DFT results

orthorhombic Ba1 Cu2 Te2 (Pnma, orthorhombic); r2SCAN+rVV10; E_form -0.87 eV atom⁻¹
Ti2Sn3O10 (P-421m); r2SCAN meta-GGA; net magnetic moment μ 0.00 μ_B/atom
cubic Mn1 Rh3 (Pm-3m, cubic); r2SCAN+rVV10; G-modulus 120 GPa; elastic modulus 307 GPa
monoclinic niobium(IV) telluride (C2/m, monoclinic); r2SCAN+rVV10; cell volume per atom 26.6 A^3/atom; vs measured: volume 26.20 Å³/atom (diffraction)
TlInS2-III (P63/mmc); HSE06 with spin-orbit coupling; HSE06 direct–fundamental gap difference including SOC 1.20 eV; decrease in the HSE06 bandgap on including SOC 0.14 eV
triclinic Be8 Mg7 P32 Ru1 Si16 (P1, triclinic); HSEsol; calculated band-gap energy 0.98 eV
orthorhombic Ca1 Ni5 Sb3 (Cmcm, orthorhombic); r2SCAN meta-GGA; bulk modulus 110 GPa
Sc4RhCu3 (Im-3m); r2SCAN meta-GGA; bulk modulus 108 GPa